Simulation summary

When Sc₄AlGaN₂ (#187) (lattice parameters set to Sc₄InGaN₂ values) is calculated with DFT (r2SCAN), the D(E) averaged from about 0.2 eV below to about 0.2 eV above E_F is 0.533 states/eV per atom. We ran DFT (r2SCAN) on MgGeN₂ (#156) (under uniaxial strain of -1% in the [0001] direction) and found that its mean atomic volume is 11.9 A^3/atom. When W₅MoAl₂ (#115) is calculated with PET-OMAD-S (machine-learned potential) (remark: without LO-TO splitting), the ω_max(Γ) is 344 1/cm. When CdHgC4N4S4 (I-4) is calculated with r2SCAN+D3(BJ)-ATM (remark: doubtful: it includes the strain energy of another functional's geometry), the E_form is 0.09 eV/atom. When Zn₂ZrTi (#99) (lattice parameters set to Mg₂ZrTi values) is calculated with rev-vdW-DF2, the D(E) averaged from about 0.2 eV below to about 0.2 eV above E_F is 0.838 states/eV per atom and the average Fermi velocity is 3.410 10⁵ m/s. We ran DFT (r2SCAN) on CaZrHf₂O₇ (#5) and found that its mean atomic volume is 15.4 A^3/atom. We ran DFT (r2SCAN) on FeNi₃S₄ (#215) (remark: doubtful; without LO-TO splitting) and found that its ω_max(Γ) is 388 1/cm. When LaPt2Si (R-3m) is calculated with PET-OMAD-S (machine-learned potential), the shear modulus (VRH average) is 27.37 GPa, the E_VRH is 76.35 GPa, the c11 is 186.6 GPa, the c12 is 107.9 GPa, the c13 is 88.18 GPa and the c33 is 156.0 GPa. When Zr₂TiAu (#123) is calculated with hybrid DFT (HSE06) (remark: without LO-TO splitting), the ω_max(Γ) is 243 1/cm. We ran TM on HfZrTa₂Si₂ (#107) and found that its mean atomic volume is 17.7 A^3/atom. We ran rVV10 on Zr₃SSe₅ (#156) (under 4 GPa pressure) and found that its lowest optical-branch frequency at the BZ center (negative for an imaginary mode) is 32.22 1/cm. We ran DFT (PBEsol) on MgZnSi₂P₄ (#82) and found that its K_0 is 84 GPa. When MgNaAgSnS₄ (#82) is calculated with DFT (LDA), the mean atomic volume is 23.5 A^3/atom. We ran DFT (r2SCAN) on cubic ZnSe (+3.6% shear, axes [110] and [001]) and found that its energy relative to the unstrained structure is 3.819 meV/atom and its shear stress τ is 1.512 GPa. When Ca₂NBr (#166) is calculated with DFT (LDA), the mean atomic volume is 19.0 A^3/atom. When KAgF₂ (#194) (-1.5% (112̄0) biaxial strain) is calculated with r2SCAN+D3(BJ), the lowest optical-branch frequency at the BZ center (negative for an imaginary mode) is 38.94 1/cm, the average electronic part of the relative permittivity is 2.580 and the orientationally averaged refractive index in the long-wavelength limit is 1.606. When TiCuAl₄ (#156) is calculated with DFT (r2SCAN) (remark: doubtful: two programs disagree under PBEsol), the c-axis lattice parameter is 13.39 Å. We ran SCAN+rVV10 on Eu₂O₂Se (#164) (under uniaxial strain of -3% in the [112̄0] direction) and found that its D(E) averaged from about 0.2 eV below to about 0.2 eV above E_F is 0.903 states/eV per atom, its spin polarization ratio near the Fermi energy is 94.41 % and its largest local magnetic moment (spin contribution) is 6.126 Bohr magnetons. When unstrained HfS2 (P-3m1) is measured, the band gap is 1.9 eV. We ran PBE0 on HfS₂ (#166) (under uniaxial strain of -1% in the [0001] direction) (remark: doubtful: the step to a band edge, which was taken from another method's bands, may not hold here) and found that its calculated energy band gap is 2.69 eV. When CsCl-type KH (#221) is calculated with r2SCAN+D4 (remark: without LO-TO splitting), the ω_max(Γ) is 449 1/cm. We ran DFT (r2SCAN) on CsKLi2ZrS4 (P2) (remark: doubtful) and found that its conduction-band effective mass is 1.45 m0. When HfSi₃C₄ (#160) is calculated with PET-OMAD-S (machine-learned potential), the mean atomic volume is 11.7 A^3/atom. As measured, Al0.75Ga0.25N (alloy, wurtzite, P63mc) has a band gap of 5.25 eV (film, 300 K, deep-UV photoluminescence). We ran DD-RSH-CAM on Al3GaN4 (P63mc) and found that its calculated energy band gap is 5.77 eV. We ran HSEsol on MgIr₂In (#225) and found that its calculated energy band gap is 0.00 eV.